DFT results

| Compound | Space group | Case | Functional | Remark | Theoretical bandgap energy [eV] | observed |
|---|---|---|---|---|---|---|
| BiSbTe3 | R3m | -0.75% biaxial strain in the (0001) plane | HSE06 | - | 0.4 | - |
| HfZrCrN3 | P3m1 | +1.5% uniaxial strain along [1-100], other dimensions held | HSE06 | - | 0.0 | - |
| WTaTe4 | - | 2D form, in-plane strain: +0.75%, biaxial | PBE | - | 0.0 | - |
| cubic Sc3AlN4 | P-43m | +1.5% uniaxial deformation along [110] | GW (G0W0@PBE) | - | 3.5 | - |
| trigonal Cd4S3Se | P3m1 | external pressure of 2 GPa | HSE06@PBE | - | 1.6 | - |
| hexagonal TaNbVN3 | P-6m2 | P-6m2 chemical order, 14% hetero-pairs | LDA | - | 0.0 | - |
| cubic MgYAuCd | F-43m | lattice fixed to that of MgYAuIn | PW91 | - | 0.0 | - |
| Ru2Cl5Br | Amm2 | -1.5% biaxial strain in the (001) plane | PBE+D3(BJ) | - | 0.0 | - |
| rhombohedral B2PSb | R3m | - | PBE0@PBE | - | 1.6 | - |
| HfTi2TaO8 | Pm | on the lattice of HfTi2VO8 | r²SCAN | - | 0.0 | - |
| hexagonal Ti3Co3Ge2Si | P-6 | +2% biaxial strain parallel to (0001), zero out-of-plane strain | PBEsol | - | 0.0 | - |
| beta-silicon nitride | - | - | HSE06 | - | 5.8 | Si3N4 (amorphous): band gap 5.0 eV (298 K) |
| Ga3P2As | I-4m2 | - | HSE06 | - | 2.0 | - |
| monoclinic YSc3Al2N6 | C2 | (001) plane strained biaxially by +1% | HSEsol | doubtful: the step to a band edge, which was taken from another method's bands, may not hold here | 1.6 | - |
| Ruddlesden-Popper strontium orthostannate | I4/mmm | (100) plane strained biaxially by -1% | PBEsol | - | 3.0 | unstrained Sr2SnO4 (Cmce): optical gap 4.6 eV (roughly, at an unstated temperature, by optical absorption) |
| rhombohedral In4PAs3 | R3m | - | TPSS | - | 0.0 | - |
| simple cubic antimony | - | external pressure of 0.5 GPa | PBE | - | 0.0 | Sb (amorphous) at ambient pressure: band gap 0.1 eV |
| monoclinic cobalt chloride | C2/m | lattice fixed to that of FeCl2 | PBE+D2 | - | 0.2 | unstrained CoCl2 (R-3m): optical gap 3.35 eV (single crystal, charge-transfer absorption edge) |
| In3Ga5N4As4 | P3m1 | - | r²SCAN | - | 0.0 | - |
| trigonal GeSi5C6 | P3m1 | external pressure of 2 GPa | HSE06@PBE | - | 2.7 | - |
| tetragonal lithium scandate | I4_1/amd | - | r2SCAN0 | - | 6.9 | - |
| hexagonal zinc selenide | P6_3mc | lattice fixed to that of ZnS | GLLB-SC | - | 3.2 | unstrained ZnSe (zincblende, F-43m): band gap 2.7 eV (298 K) |
| Mg4ZrTiO8 | C2/m | +4.5% uniaxial strain along [001], other dimensions held | WC | - | 2.9 | - |
| trigonal BaAuInAs2 | P3m1 | +3% axial strain along [0001] at fixed cross-section | HSE06 | - | 0.0 | - |
| rock salt cesium chloride | - | +1% axial strain along [111] at fixed cross-section | TPSS | - | 5.5 | unstrained CsCl (Pm-3m): band gap 8.3 eV |
| tetragonal scandium phosphate | I-4 | +2.4% biaxial strain parallel to (001), zero out-of-plane strain | HSEsol | - | 6.7 | unstrained ScPO4 (I41/amd): optical gap 7.5 eV (powder, exciton peak in VUV luminescence excitation spectrum) |
| β-zirconium nitride iodide | - | - | HSE06 | - | 1.5 | - |
| LaYSc2O6 | P-3m1 | -0.5% biaxial strain in the (0001) plane | RPBE | - | 3.3 | - |
| tetragonal BaSrZr2O6 | P4/mmm | under +4.5% shear between [100] and [001] | PBE0@PBE | - | 5.7 | - |
| tetragonal HfZr3O8 | P-4m2 | +1.5% biaxial strain parallel to (001), zero out-of-plane strain | HSE06@PBE | - | 5.9 | - |
| monoclinic GaAl2N3 | Cm | -1.2% uniaxial deformation along [100] | HSE06@PBE | - | 4.5 | GaAl2N3 (alloy, P63mc): band gap 4.87 eV (film, optical transmittance and reflectance) |
| 3R-CuRhO2 | - | (0001) plane strained biaxially by +1.2% | PBEsol | - | 0.6 | CuRhO2 (R-3m): optical gap 1.9 eV (roughly, at an unstated temperature, by diffuse reflectance, on a powder) |